{"formula": "FeSc3Y3Sb2", "sg": "Amm2", "xc": "LAK", "average DOS within approximately ±0.2 eV of the Fermi level [states/eV per atom]": 0.868}
{"formula": "Ta2NaKO6", "sg": "P4/mmm", "xc": "DFT-HSE06", "theoretical direct gap E_g,dir [eV]": 3.830}
{"formula": "ZnO (zinc oxide)", "xc": "DFT (LDA)", "theoretical band-gap energy [eV]": 0.7, "experimental value": "band gap = 3.3 eV (hexagonal)"}
{"formula": "Zn3SeTe2", "sg": "Cmc21", "case": "+1.5% biaxial strain in the (001) plane", "xc": "SevenNet-l3i5 (machine-learned potential)", "energy relative to the unstrained structure [meV/atom]": 3.591, "mean in-plane normal stress in the tension-positive convention [GPa]": 1.362}
{"formula": "AgCrO2 (silver chromite)", "sg": "C2/m", "xc": "DFT-PBEsol", "mean atomic volume [Å^3/atom]": 12, "experimental value": "AgCrO2 (R-3m): volume = 11.90 Å³/atom (diffraction)"}
{"formula": "α-iron", "xc": "DFT (LDA)", "mean atomic volume [Å^3/atom]": 10, "experimental value": "volume = 11.78 Å³/atom (298 K, diffraction)"}
{"formula": "cubic tungsten trioxide", "case": "+1.2% uniaxial strain along [111]", "xc": "DFT-PBEsol", "theoretical band-gap energy [eV]": 0.5, "experimental value": "unstrained WO3 (P21/c): band gap = 2.7 eV"}
{"formula": "Re3B", "sg": "Cmcm", "case": "-1% uniaxial strain along [100]", "xc": "DFT-PBEsol", "maximum distance from B to its first-shell neighbors [Å]": 2.231, "average strain perpendicular to the loading direction [%]": 0.336}
{"formula": "In3AlO6", "sg": "R3", "case": "+0.8% biaxial strain in the (0001) plane", "xc": "DFT-PBE", "energy relative to the unstrained structure [meV/atom]": 1.583, "mean in-plane normal stress in the tension-positive convention [GPa]": 2.785}
{"formula": "CaMg4O5", "sg": "Immm", "xc": "DFT (LDA)", "crystallographic density D_x [g/cc]": 3.643, "⟨d_NN⟩ [Å]": 2.086, "lattice parameter a [Å]": 3.008, "b [Å]": 4.343, "cell parameter along the c axis [Å]": 15.16, "average distance from the Ca site to its 6 nearest neighbors [Å]": 2.231}
{"formula": "Ru3CoTiSi10", "sg": "R3m", "case": "on the lattice of TiCoNi3Si10", "xc": "DFT-PBE", "⟨d_NN⟩ [Å]": 2.337, "average distance from the Ru site to its 8 nearest neighbors [Å]": 2.392}
{"formula": "Ti2MoAl", "sg": "Fm-3m", "xc": "DFT-PBE", "remark": "without LO-TO splitting", "highest phonon wavenumber at q = 0 (without LO–TO splitting) [1/cm]": 329}